antifluorite Na2Se was studied in DFT-PBEsol (remark: without LO-TO splitting), where its highest optical phonon frequency at Γ equals 181 cm⁻¹.
Within DFT (r2SCAN), CsCl-type TiRu is found to have an electronic DOS in a window of about ±0.2 eV centered on the Fermi energy of 0.240 states/eV per atom, an average Fermi velocity of 6.701 10⁵ m/s, a ħω_p (directional average) of 4.708 eV and a direction-averaged resistivity scaling figure of merit (ρ0λ) of 16.59 10⁻¹⁶ Ω m².
Na3Y2LuS6 in C2/m, no. 12 was studied in PET-OMAD-S (machine-learned potential), where its transverse acoustic velocity vT in polycrystalline form equals 2.618 km/s and its ΘD (elastic) equals 309.9 K.
Within Tersoff (force field), SiC in P3m1, no. 156 ([1-100] axis strained uniaxially by -2%) is found to have a cell volume per atom of 10.4 Å³ per atom. When unstrained SiC (R3m) is measured, the volume is 10.36 Å³/atom (diffraction).
Within Stillinger-Weber (force field), Cd2HgSSe2 in I-4m2, no. 119 is found to have a C44 of 33.23 GPa, a Poisson's ratio (Voigt–Reuss–Hill average) of 0.276, a longitudinal acoustic velocity (polycrystalline average) of 3.855 km/s, a transverse acoustic velocity vT in polycrystalline form of 2.146 km/s and a ΘD (elastic) of 237.5 K.
Within PET-OMat-S (machine-learned potential), InAl2PAs2 in P3m1, no. 156 ([1-100] axis strained uniaxially by -0.75%) is found to have a Tr(κL)/3 at room temperature of 15.87 W/m·K, a κph(300 K) perpendicular to the c axis of 18.99 W/m·K, a κL along the c axis at room temperature of 9.635 W/m·K and an orientation-averaged phonon thermal conductivity at room temperature for isotopically pure material of 15.88 W/m·K.
antifluorite Be2C ((001) plane strained biaxially by +1.6%, remaining dimensions unchanged) was studied in PET-OMAD-S (machine-learned potential), where its E_strain equals 5.868 meV/atom and its mean in-plane stress σ∥ (positive = tensile) equals 8.520 GPa.
zinc-blende ZnS in F-43m, no. 216 (+2.4% equibiaxial strain in (001)) was studied in DFT (LDA), where its cell volume per atom equals 19.0 Å³ per atom. Experiment gives unstrained ZnS (F-43m) a volume of 19.84 Å³/atom (diffraction).
D022 TiAl3 was studied in DFT-PBEsol, where its direction-averaged resistivity scaling figure of merit (ρ0λ) equals 14.43 10⁻¹⁶ Ω m², its ρλ figure of merit for basal-plane transport equals 14.09 10⁻¹⁶ Ω m², its product of resistivity and electron mean free path along the c direction equals 15.17 10⁻¹⁶ Ω m², its Poisson's ratio (Voigt–Reuss–Hill average) equals 0.176, its longitudinal acoustic velocity (polycrystalline average) equals 8.259 km/s and its transverse acoustic velocity vT in polycrystalline form equals 5.177 km/s. Measurements on it find a Poisson's ratio of 0.16 (single crystal).
TiAgAl2 in I-4m2, no. 119 was studied in DFT-PBEsol, where its bulk resistivity at room temperature equals 29.0 micro-ohm cm.
Mo2RhCu in P4mm, no. 99 was studied in DFT-PBEsol, where its enthalpy of formation equals 0.13 eV/atom.
Within DFT (LDA), O3-NaCoO2 (+1% equibiaxial strain in (0001)) is found to have a cell volume per atom of 9.0 Å³ per atom.
Within PBEsol+D3(BJ), InAl2P3 in P3m1, no. 156 is found to have a hole effective mass mh* harmonically averaged over directions of 0.297 m_e.
Within DFT-PBEsol, Pd2CuAu in P3m1, no. 156 is found to have a lowest zone-center optical phonon frequency (negative if imaginary) of 55.65 cm⁻¹, an ab-plane electron-phonon resistivity at room temperature of 5.548 micro-ohm cm, a phonon resistivity ρph parallel to c at room temperature of 6.966 micro-ohm cm, an e-ph coupling constant of 0.172 and an electron mean free path (EMFP) at room temperature of 18.16 nm.
Within PET-OMAD-S (machine-learned potential), ScAlN2 in P-4m2, no. 115 is found to have a cell volume per atom of 12.3 Å³ per atom.
KF in Fm-3m (+3% biaxial strain in the (001) plane) was studied in PET-OMat-S (machine-learned potential), where its E_strain equals 6.645 meV/atom and its mean in-plane stress σ∥ (positive = tensile) equals 1.631 GPa.